Computed values

Crystal  Space group  Functional  Theoretical bandgap [eV]  measured
CsRb2TeF  P4/mmm  HSE06  3.0  -
CeMgS3  P21/m  HSE06  0.8  -
InF2  C2/c  HSE06  1.9  -
CeBi2O4Te  P4/mmm  HSE06  0.2  -
Rh2Cu  C2/m  r2SCAN  0.0  -
ZnTiO3  P-1  HSE06  5.0  ZnTiO3 (R-3): band gap = 3.06 eV
KTaOBr4  C2  HSE06  3.2  -
NaLi2I2Br  Cmc21  HSE06  5.2  -
Ba2La2Cu2Ti2O11  P4/mmm  HSE06  2.7  -
Ta4Ir5Sb5  I-4  HSE06  1.6  -
Sr2La2CuMnO8  C2/m  r²SCAN+U  0.8  -
C10H10N2O  P-1  HSE06  3.7  -
PuMg2H7  P41212  HSE06  2.2  -
Fe3Al9Si  P63/mmc  r2SCAN  0.0  -
NaBiMgS3  P21/m  HSE06  2.4  -
Rb3Y2PuSe6  C2/m  HSE06  2.3  -
La6FeSn2S14  P3  HSE06  2.6  -
AgGaTe3  C2/c  HSE06  0.4  -
NbS2  P1  HSE06  0.0  NbS2 (phase not stated): band gap = 0 eV (a metal, no gap)
BiCuW2O8  P-1  r2SCAN  1.4  smallest direct gap = 1.97 eV (triclinic, powder, steady-state photoluminescence)
Cs8AmO6  R-3  HSE06  1.6  -
La5Ru3Zn2  I213  r2SCAN  0.0  -
SrYAuS3  P21/m  HSE06  0.9  -
KInTi2O6  C2/c  HSE06  5.4  -